Computed values

When CO2 (P42/mnm) (at 1 GPa) is calculated with PBEsol+D3, the computed E_gap is 6.58 eV. We ran DFT-HSE06 on cubic AgAl (P2_13) and found that its computed E_gap is 0.00 eV. We ran HSE06@PBE on monoclinic ZnAl2SnN4 (Pm) (under biaxial strain of +1% in the (001) plane) and found that its computed E_gap is 2.14 eV. When tetragonal SrCoCdGa2 (P4/mmm) (constrained to the SrCoZnGa2 lattice) is calculated with DFT-r2SCAN, the computed E_gap is 0.00 eV. When GeSi3 (Pmmn) is calculated with DFT-HSE06, the computed E_gap is 1.13 eV. We ran r2SCANh on PdTe2Br6 (P-1) (at 2 GPa) and found that its computed E_gap is 1.33 eV. When Ca4MgCdP2As2 (Cm) (-0.5% biaxial strain in the (001) plane) is calculated with r2SCANh, the computed E_gap is 2.19 eV. When rhombohedral C4F6 (R-3m) (at a pressure of 3 GPa) is calculated with GLLB-SC, the computed E_gap is 9.06 eV. We ran PBE0 on orthorhombic Cd4MgHgBe2Te8 (Imm2) (+2.4% shear, axes [001] and [010]) and found that its computed E_gap is 2.33 eV. When tetragonal LaBiS (P4/nmm) (under biaxial strain of -2.4% in the (001) plane) is calculated with HSEsol, the computed E_gap is 0.00 eV. We ran HSEsol on monoclinic NbSn2Se2S4 (C2/m) ((001)-plane biaxial strain: +1.5%, cell clamped out of plane) and found that its computed E_gap is 0.00 eV. We ran DFT-HSE06 on KInP2S7 (C2) (at 1 GPa) and found that its computed E_gap is 3.22 eV. We ran DFT-HSE06 on cubic Ga4As3Bi (P-43m) and found that its computed E_gap is 0.32 eV. We ran evGW@r2SCAN on tetragonal PbCl2F (I4/mmm) and found that its computed E_gap is 2.93 eV. We ran DFT-HSE06 on rhombohedral In5NAs3Sb (R3m) and found that its computed E_gap is 0.00 eV. We ran rev-vdW-DF2 on monoclinic AuCl3 (P2_1/c) (at a pressure of 2 GPa) and found that its computed E_gap is 1.02 eV. When trigonal Sr3Ta2HfO9 (P-3m1) is calculated with DFT-PBEsol, the computed E_gap is 0.00 eV. We ran HSE06+D3(BJ) on AsS (C2/c) and found that its computed E_gap is 2.38 eV. Experiment gives AsS (realgar, P21/c) an optical gap of 2.4 eV (photoconductivity). When tetragonal Pb2RuTaO6 (P4/mmm) (at a pressure of 15 GPa) is calculated with r2SCAN+SOC, the computed E_gap is 0.00 eV. When orthorhombic C13H6F3I2N (P2_12_12_1) (at a pressure of 6 GPa) is calculated with B1WC, the computed E_gap is 2.58 eV. When monoclinic Ag3Cd2AsO6 (C2/m) (+3.6% shear, axes [010] and [100]) is calculated with MVS, the computed E_gap is 0.63 eV. When tetragonal Ta2V (I4/mmm) is calculated with HSE12, the computed E_gap is 0.00 eV. We ran DFT-HSE06 on monoclinic FeCo3Au3 (Cm) (ε_[100] = +1.5%, uniaxial) and found that its computed E_gap is 0.00 eV. We ran SCAN+rVV10 on tetragonal MnAlGe (I4mm) and found that its computed E_gap is 0.80 eV. Experiment gives MnAlGe (P4/nmm) a band gap of 0 eV (metallic, no gap). When trigonal Nb3Al2Mo4 (P-3m1) is calculated with WC, the computed E_gap is 0.00 eV. We ran HISS on trigonal RbRaF6 (P-3) and found that its computed E_gap is 0.00 eV. We ran WC on orthorhombic Mn3FeV2Al2 (Fmmm) (remark: doubtful) and found that its computed E_gap is 0.00 eV. When Al3Ga4N4P3 (Imm2) (+4.5% uniaxial strain along [010]) is calculated with vdW-DF2, the computed E_gap is 0.23 eV. We ran DFT-HSE06 on orthorhombic Mg2PAs3 (Cmc2_1) and found that its computed E_gap is 1.30 eV. When Zr2TiCrS8 (P-3m1) (on the lattice of Zr2TiTaS8) is calculated with MS0, the computed E_gap is 0.00 eV. When tetragonal Pd2CuIn (P4/mmm) (under biaxial strain of -1% in the (110) plane) is calculated with DFT-HSE06, the computed E_gap is 0.00 eV. When tetragonal W4Mo3 (I4/mmm) is calculated with r2SCAN-L, the computed E_gap is 0.00 eV.